DFT results

orthorhombic InPd<sub>4</sub>Au (Cmmm) | HSE (remark: doubtful: it relaxed to a cell whose proportions differ from the given one's by over 8%) | atomic volume 16 Å³/atom
rhombohedral GaIn<sub>3</sub>TeSe<sub>3</sub> (R3m), uniaxial strain ε = -1.6% along [11-20] | PET-OMat-S+D3(BJ) (machine-learned potential) | atomic volume 29 Å³/atom
Hf5Os4Co (P4/mmm) | HSE | ΔE<sub>f</sub> -0.7 eV per atom
monoclinic Bi<sub>2</sub>Ba<sub>6</sub>K<sub>3</sub>SbO<sub>3</sub> (C2/m) | r²SCAN | reciprocal of the direction-averaged inverse hole effective mass 0.204 mₑ
orthorhombic CdZnRh<sub>8</sub>Mg<sub>6</sub> (Cmmm) | MACE-MPA-0 (machine-learned potential) | lowest q = 0 optical phonon frequency ν<sub>opt</sub> (minus sign if imaginary) 54.89 cm^-1
tetragonal ZnCdAu<sub>2</sub> (P4/mmm) | GAM | atomic volume 19 Å³/atom
hexagonal Ga<sub>3</sub>Nb<sub>4</sub> (P6/mmm), uniaxial strain ε = -0.5% along [1-100] | GGA-PBEsol | atomic volume 16 Å³/atom
orthorhombic Cu<sub>2</sub>MgO<sub>3</sub> (Cmmm) | PET-OMat-S (machine-learned potential) | atomic volume 11 Å³/atom [measured: Cu2MgO3 (Pmmn): volume = 9.94 Å³/atom (diffraction)]